| Formula | Symmetry | Case | Method | Remark | Result | experimental value |
|---|---|---|---|---|---|---|
| Zr2C | P-3m1 | - | r²SCAN | - | lattice parameter a 3.331 Å; c 5.451 Å; calculated density 6.165 g/cm³; mean nearest-neighbour distance 2.303 Å; average distance from Zr to its 3 nearest neighbors 2.303 Å | - |
| Y$_{3}$PdAg$_{2}$ | P4/mmm | Pt$_\text{Pd}$, 1 out of 4 | r²SCAN | - | lattice parameter a 3.569 Å; c 10.82 Å; average distance from the dopant site to its 8 nearest neighbors 3.022 Å; relative variation of the volume per atom -0.159 % | - |
| 3R-tantalum diselenide | - | Bi$_\text{Ta}$, with 25% bismuth | r2SCAN+D3(BJ) | - | lattice parameter a 3.605 Å; c 19.31 Å; average distance from the dopant site to its 6 nearest neighbors 2.854 Å; relative variation of the volume per atom 9.380 % | - |
| Mg2ZnS3 | Cc | In substituting for Zn, 1 in 6 | HSE | - | lattice parameter a 6.843 Å; length of lattice vector b 11.95 Å; c 6.934 Å; average distance from the dopant site to its 4 nearest neighbors 2.644 Å; relative variation of the volume per atom 2.186 % | - |
| ordered MoS$_{0.5}$SeTe$_{0.5}$ | P-6m2 | - | r2SCAN+rVV10 | - | lattice parameter a 3.325 Å; c 26.45 Å | - |
| TiAuCuIn | F-43m | - | r²SCAN | - | lattice parameter a 6.427 Å; calculated density 10.59 g/cm³; mean nearest-neighbour distance 2.783 Å; minimum distance between any two atoms 2.783 Å | - |
| Cd$_{4}$Al$_{6}$O$_{12}$S | I-43m | - | r²SCAN | - | lattice parameter a 8.842 Å | a = 8.82 Å (powder) |
| L12 PdCu3 | Pm-3m | Hf substituting for Pd, 1 in 8 | r²SCAN | - | lattice parameter a 3.692 Å; average distance from the dopant site to its 12 nearest neighbors 2.648 Å; relative variation of the volume per atom 1.667 % | - |
| Mo$_{5}$Ru$_{8}$Co | Cm | Pb$_\text{Mo}$ (next to 8 Mo and 4 Ru), 1 out of 15 | r²SCAN | - | lattice parameter a 22.71 Å; length of lattice vector b 2.740 Å; c 6.398 Å; average distance from the dopant site to its 12 nearest neighbors 2.833 Å; relative variation of the volume per atom 1.029 % | - |
| Zr$_{4}$CN$_{3}$ | P-1 | Cl$_\text{C}$, 1 out of 4 | r²SCAN | - | lattice parameter a 3.296 Å; length of lattice vector b 7.363 Å; c 8.702 Å; average distance from the dopant site to its 6 nearest neighbors 2.544 Å; relative variation of the volume per atom 2.475 % | - |
| NbTi$_{3}$Si$_{3}$Ge | Pm | - | GGA-PBEsol | - | lattice parameter a 4.404 Å; length of lattice vector b 3.581 Å; c 7.532 Å | - |
| TaNb$_{4}$VC$_{3}$ | P3m1 | B$_\text{C}$ (next to 3 Nb and 3 V), 1 out of 12 | r²SCAN | - | lattice parameter a 3.101 Å; c 14.71 Å; average distance from the dopant site to its 6 nearest neighbors 2.179 Å; relative variation of the volume per atom 0.433 % | - |
| Co$_{2}$B (dicobalt boride) | I4/mcm | Si$_\text{Co}$, with 6.25% silicon | GGA-PBEsol | - | lattice parameter a 4.931 Å; c 4.144 Å; average distance from the dopant site to its 15 nearest neighbors 2.442 Å; relative variation of the volume per atom 0.214 % | - |
| Ba5Pd2Sn | Fmmm | Sr substituting for Ba (site 3 of 3), 1 in 20 | GGA-PBEsol | - | lattice parameter a 12.08 Å; length of lattice vector b 12.03 Å; c 15.67 Å; average distance from the dopant site to its 3 nearest neighbors 3.266 Å; relative variation of the volume per atom -0.700 % | - |
| Mg$_{4}$Rh$_{2}$AuCu | R-3m | Sn$_\text{Mg}$ (14-fold site), 1 out of 16 | r²SCAN | - | lattice parameter a 4.434 Å; c 21.80 Å; average distance from the dopant site to its 14 nearest neighbors 2.902 Å; relative variation of the volume per atom 0.934 % | - |
| ordered SrPd$_{2}$P$_{1.5}$Sb$_{0.5}$ | P-4m2 | Sn$_\text{Sb}$, 1 out of 4 | r²SCAN | - | lattice parameter a 4.334 Å; c 10.31 Å; average distance from the dopant site to its 4 nearest neighbors 2.635 Å; relative variation of the volume per atom -0.133 % | - |
| C14 Laves phase NbCo$_{2}$ | - | Hf$_\text{Nb}$, 1 out of 12 | r²SCAN | - | lattice parameter a 4.803 Å; c 7.869 Å; average distance from the dopant site to its 16 nearest neighbors 2.861 Å; relative variation of the volume per atom 0.039 % | - |
| TaPd | P4/nmm | Mn$_\text{Pd}$, 1 out of 16 | r²SCAN | - | lattice parameter a 3.270 Å; c 6.097 Å; average distance from the dopant site to its 14 nearest neighbors 2.912 Å; relative variation of the volume per atom -0.567 % | - |
| ordered ZnS$_{0.125}$Se$_{0.875}$ | P1 | - | r²SCAN | - | lattice parameter a 6.885 Å; length of lattice vector b 7.644 Å; c 7.644 Å | - |
| La$_{2}$NiCuGe$_{4}$ | C2 | Si$_\text{Ge}$ (site 2 of 4), 1 out of 16 | r²SCAN | - | lattice parameter a 4.348 Å; length of lattice vector b 17.00 Å; c 4.245 Å; average distance from the dopant site to its 3 nearest neighbors 2.426 Å; relative variation of the volume per atom -0.417 % | - |
| Y$_{3}$VO$_{7}$ | C222$_{1}$ | - | HSE | - | lattice parameter a 7.477 Å; length of lattice vector b 10.27 Å; c 7.225 Å | - |
| CuAl2-type iron digermanide | - | Rh$_\text{Ge}$, 1 out of 16 | r²SCAN | - | lattice parameter a 5.952 Å; c 4.878 Å; average distance from the dopant site to its 15 nearest neighbors 2.875 Å; relative variation of the volume per atom 0.309 % | - |
| MgLaAg | P31m | Cd substituting for Ag (next to 3 La and 6 Mg), 1 in 9 | r²SCAN | - | lattice parameter a 7.924 Å; c 4.377 Å; average distance from the dopant site to its 9 nearest neighbors 3.066 Å; relative variation of the volume per atom 0.750 % | - |
| Cu$_{2}$CdSiS$_{4}$ | Pmn2$_{1}$ | Fe$_\text{Cu}$, 1 out of 8 | r²SCAN | - | lattice parameter a 7.615 Å; length of lattice vector b 6.456 Å; c 6.240 Å; average distance from the dopant site to its 4 nearest neighbors 2.315 Å; relative variation of the volume per atom 0.315 % | - |
| TaMoSe$_{4}$ | - | Cl$_\text{Se}$ (next to 3 Ta) in a sheet, 1 out of 24 | r²SCAN | - | lattice parameter a 3.383 Å; length of lattice vector b 11.71 Å; thickness between the outermost atoms 3.418 Å; average distance from the dopant site to its 3 nearest neighbors 2.596 Å; change in the in-plane area per atom -0.724 % | - |
| WO$_{3}$ (tungsten trioxide) | P-42$_{1}$m | - | r²SCAN | - | lattice parameter a 7.595 Å; c 3.888 Å | - |
| In$_{6}$N$_{3}$PAs$_{2}$ | P3m1 | Mg$_\text{In}$ (site 1 of 6), 1 out of 18 | r²SCAN | - | lattice parameter a 3.837 Å; c 19.61 Å; average distance from the dopant site to its 4 nearest neighbors 2.332 Å; relative variation of the volume per atom -1.265 % | - |
| L12 TaRh3 | Pm-3m | In substituting for Ta, 1 in 8 | r²SCAN | - | lattice parameter a 3.871 Å; average distance from the dopant site to its 12 nearest neighbors 2.782 Å; relative variation of the volume per atom 0.592 % | - |
| rhombohedral BiAlO3 | R3c | V substituting for Al, 12.5% V | r²SCAN | - | lattice parameter a 5.402 Å; c 13.41 Å; average distance from the dopant site to its 6 nearest neighbors 2.001 Å; relative variation of the volume per atom 1.494 % | - |
| Ruddlesden-Popper strontium orthotitanate | I4/mmm | - | HSE | - | lattice parameter a 3.884 Å; c 12.57 Å; calculated density 5.027 g/cm³; mean nearest-neighbour distance 2.106 Å; average distance from Ti to its 6 nearest neighbors 1.953 Å | a = 3.88, c = 12.6 Å (K2NiF4 type, X-ray diffraction), density = 4.7 g/cm³ |
| AuCr4GaS8 | F-43m | - | r²SCAN | not the ground state | lattice parameter a 10.08 Å | - |
| Ti$_{3}$Ag$_{4}$ | I4/mmm | - | r²SCAN | - | lattice parameter a 3.315 Å; c 21.52 Å; calculated density 8.077 g/cm³; mean nearest-neighbour distance 2.792 Å; average distance from Ti to its 14 nearest neighbors 2.991 Å | - |